Q: What does r²SCAN give for ordered AuAlSe0.5S1.5 (P1, triclinic)?
A: The volume per atom is 19.7 Å3/atom.

Q: What does rSCAN give for Li2BaTe2 (I4/mmm)?
A: The volume per atom is 28.8 Å3/atom.

Q: What does r²SCAN give for C49 ZrSi2?
A: The volume per atom is 16.8 Å3/atom.
In experiments on it, the volume is 16.79 Å³/atom (diffraction).

Q: What does GGA-PBEsol give for sodium niobium nitride (NaNbN2) (R-3m, rhombohedral)?
A: The C33 is 200.4 GPa, the C44 is 54.85 GPa, the VRH Poisson's ratio is 0.213, the polycrystalline longitudinal sound velocity is 7.330 km s⁻¹, the v_t (polycrystal) is 4.425 km s⁻¹ and the θ_D from elastic constants is 640.4 K.